First-principles data

SrMgAu2Sn2 in P-3m1, trigonal, at the lattice parameters of SrMgAu2Ga2 by HSEsol+SOC -> theoretical bandgap energy 0.00 eV
Ba2AlVO6 in Fm-3m, cubic by N12 -> static dielectric constant ε_0 66.9
Li2Bi2O2SSe in P4mm by rVV10 -> lowest zone-centre optic mode frequency (negative when imaginary) 41.61 cm⁻¹
Sc4Y3N7 in Immm, orthorhombic by r2SCAN+D3(BJ)-ATM -> theoretical bandgap energy 0.43 eV
Rb2K3LiO2Te in Pmm2, orthorhombic by SevenNet-0 (machine-learned potential) -> E_form -1.16 eV/atom
Mo2PtRh in Cmmm, orthorhombic by HSE06 hybrid DFT -> electronic density of states near the Fermi level (within about 0.2 eV) 0.468 states/eV per atom, avg. Fermi velocity v_F 6.496 10⁵ m/s
Al3AsSb2 in Imm2 by LMBJ -> theoretical lowest direct bandgap 1.716 eV
V3Mn6Al2Ga in Immm, orthorhombic by r2SCAN meta-GGA (remark: doubtful) -> magnetization M 1.07 Bohr magnetons per atom
InGa2B2Bi5 in R3m, rhombohedral by BEEF-vdW -> electronic density of states near the Fermi level (within about 0.2 eV) 0.219 states/eV per atom
HfNiC in P-62m, hexagonal by LDA (VWN) -> theoretical bandgap energy 0.00 eV
ordered Ba0.25Sr0.5Ca0.25Se0.5S0.5 in P2/m, monoclinic by PET-OMat-S (machine-learned potential) -> polycrystalline shear modulus in the Voigt-Reuss-Hill approximation 27.77 GPa, VRH-averaged elastic modulus E 68.77 GPa, highest Γ-point phonon frequency of the simulation cell 218.1 cm⁻¹, BaSr2CaSe4–BaSr2CaS4 mixing energy (P2/m endmembers as reference) 23.26 meV per atom, ν_VRH 0.238, polycrystalline longitudinal sound velocity 4.517 km/s
β-W by spline MEAM (force field) -> lowest zone-centre optic mode frequency (negative when imaginary) 81.66 cm⁻¹
Zr3Ru2NiGa3 in P-62m by DFT (PBEsol) -> V/N 16.1 Å³ per atom
MgGeN2 in R-3m, rhombohedral by r2SCAN meta-GGA -> harmonic mean of the directional hole effective masses 0.995 m_0
Ag2CuAsS4 in I-4, tetragonal by DFT (PBEsol) -> V/N 20.3 Å³ per atom
Ti3GaN2 in P63/mmc, hexagonal by DFT-LDA -> electronic density of states near the Fermi level (within about 0.4 eV) 0.490 states/eV per atom
SrAlInSnO6 in R3, rhombohedral by r2SCAN meta-GGA (remark: doubtful) -> harmonic mean of the directional hole effective masses 2.315 m_0
Mg2Cd3ZnTe6 in C222, orthorhombic by r2SCAN meta-GGA -> V/N 33.6 Å³ per atom
BaAg2PtAu in I4mm, tetragonal, at the lattice parameters of BaMg2PtAu by optB88-vdW -> electronic density of states near the Fermi level (within about 0.2 eV) 0.354 states/eV per atom
CsCl-type RuHf by r2SCAN meta-GGA -> V/N 16.8 Å³ per atom; vs experiment: volume = 16.77 Å³/atom (diffraction)
Hf3Rh6ZnGa2 in Immm by DFT (PBEsol) -> electronic density of states near the Fermi level (within about 0.4 eV) 0.537 states/eV per atom, highest Γ-point phonon frequency of the simulation cell 206.4 cm⁻¹
stannite-type Cu2MnSnSe4, biaxially strained by -1% in the (001) plane by DFT-LDA -> magnetization M 0.61 Bohr magnetons per atom
Mg5ZnO6 in P-3m1, trigonal, biaxially strained by +1.5% in the (0001) plane by DFT (PBEsol) -> lowest zone-centre optic mode frequency (negative when imaginary) 97.38 cm⁻¹, mean κ_lat (T = 300 K) 11.28 W m⁻¹ K⁻¹, in-plane (⊥ c) lattice thermal conductivity at room temperature 13.41 W m⁻¹ K⁻¹, c-axis component of the lattice thermal conductivity tensor at room temperature 7.005 W m⁻¹ K⁻¹, mean κ_lat of the monoisotopic crystal at room temperature 11.73 W m⁻¹ K⁻¹
LiSnAs in R-3m by B1WC -> theoretical lowest direct bandgap 0.322 eV
NaTaN2 in I-42d, tetragonal by PET-MAD-S 1.6+D3(BJ) (machine-learned potential) -> E_form -1.12 eV/atom
Sc4PdNi2Cu in R-3m, rhombohedral, biaxially strained by +1% in the (10-10) plane by vdW-DF-C09 -> electronic density of states near the Fermi level (within about 0.2 eV) 0.664 states/eV per atom, E_strained − E_unstrained 1.895 meV per atom, mean in-plane stress σ_∥ (positive = tensile) 1.948 GPa
ordered PbGeP0.5As1.5 in C2, monoclinic, at the lattice parameters of Cd2Ge2PAs3 by PET-OMAD-S (machine-learned potential) (remark: without LO-TO splitting) -> top zone-centre optical mode 378 cm⁻¹
Ti3MoSi2 in Fmm2 by r2SCAN+SOC -> V/N 15.0 Å³ per atom
InGaNSb in P21/m, monoclinic by HSE06 hybrid DFT (remark: doubtful: it includes the strain energy of another functional's geometry) -> E_form 0.12 eV/atom
ScY4N5 in I4/m, tetragonal by PET-MAD-S 1.6 (machine-learned potential) -> second-order elastic constant C44 123.5 GPa, ν_VRH 0.178, polycrystalline longitudinal sound velocity 7.558 km/s, v_t (polycrystal) 4.732 km/s, Debye temperature from elastic wave velocities 642.1 K
Zn4AuCu in P4/mmm, tetragonal by PET-MAD-S 1.6 (machine-learned potential) -> lowest zone-centre optic mode frequency (negative when imaginary) 73.80 cm⁻¹
ZrPt6Si4 in P-6m2, hexagonal, at the lattice parameters of ZrNi6Si4 by r2SCAN meta-GGA -> lowest zone-centre optic mode frequency (negative when imaginary) 56.72 cm⁻¹